Calculated properties

DFT-HSE06 predicts that BiCO3F in Pnma (remark: without LO-TO splitting) has a highest optical phonon frequency at Γ of 1548 cm⁻¹.

DFT-PBEsol gives Cu3Au-type Ir3Ti a phonon-limited electrical resistivity at 300 K in the lowest-resistivity direction of 11.76 μΩ-cm, a ratio of the largest to the smallest principal resistivity of 1.00, a Ziman resistivity ρ_e-ph at T = 77 K of 1.68 μΩ-cm, a temperature coefficient of resistivity (TCR) due to electron-phonon scattering at 300 K of 0.37 % per K, an electron momentum relaxation time at 300 K (Drude model) of 11.1 fs and a PBEsol plasma energy of 6.12 eV.

r²SCAN+rVV10 gives rhombohedral Bi2Se3 in R-3m a ρ of 7.48 g/cm³, an energy relative to competing phases of -72 meV atom⁻¹ and an atomization energy per atom of 3.08 eV/atom. In the lab, it shows a density of 7.51 g/cm³ (298 K) and a cohesive energy of 2.62 eV per atom (heats of formation).

DFT-r2SCAN gives the Pr-Cu-In compound Pr2CuIn in Fm-3m (remark: 4f moments left out; the magnetic order is undecided) a maximum local magnetic moment of 0.11 Bohr magnetons, a μ_0M of 0.05 T, a spin polarization ratio at the Fermi energy (absolute value) of 34 % and an energy of the lowest non-ferromagnetic order relative to the ferromagnetic state of 3.7 meV per magnetic atom.

PBEsol, quasi-harmonic to first order gives CaTaN2 (calcium tantalum nitride) in R-3m an orientationally averaged linear TEC α at T = 300 K (GGA-PBEsol) of 8.7 10⁻⁶/K, an average α_L (PBEsol, 300–1000 K) of 10.1 10⁻⁶/K and an average Grüneisen parameter at 300 K (PBEsol) of 1.94.

DFT-r2SCAN predicts that NaYF4 (sodium yttrium fluoride) in P4/mmm (remark: without LO-TO splitting) has a highest optical phonon frequency at Γ of 422 cm⁻¹.

DFT-HSE06 predicts that CsCdAuSe2 (cesium cadmium gold selenide) in Cmme has a computed electronic band gap of 2.73 eV.

rev-vdW-DF2 gives InOCl in Pmmn a total magnetic moment per atom of 0.00 μB per atom.

DFT-PBEsol predicts that Ti2SiC MAX phase has a logarithmic average phonon frequency ω_log of 30.3 meV and a λ⟨ω²⟩ of 462 meV².

r²SCAN+rVV10 gives Tl2Hg3Se4 (thallium mercury selenide) in C2/c a computed electronic band gap of 1.35 eV. Measurements on it find an optical gap of 1.57 eV (at an unstated temperature).

DFT-r2SCAN gives NaCu2S2 (sodium copper sulfide) in I4/mmm a formation energy per atom of -0.59 eV/atom.

DFT-PBEsol predicts that RhSn in P213 has a room-temperature resistivity of 47.8 μΩ-cm.

r²SCAN, static, by perturbation theory gives Na2CS3 in P-62m a powder d_eff in the static limit of 7.21 pm/V and a maximum static SHG coefficient for parallel polarizations of 10.45 pm/V.

DFT-HSE06 gives half-Heusler ZnLiAs a computed electronic band gap of 1.47 eV. In experiments on ZnLiAs (F-43m), the band gap is 1.51 eV.

DFT-r2SCAN gives the Ti-Rh-Be compound TiRhBe2 in Fm-3m a ρ of 6.20 g/cm³, an energy relative to competing phases of 112 meV atom⁻¹, an atomization energy per atom of 4.93 eV/atom and a density of states at the Fermi level of 0.35 per eV per atom.

DFT-r2SCAN predicts that MoGeSi in I4mm has a total magnetic moment per atom of 0.00 μB per atom.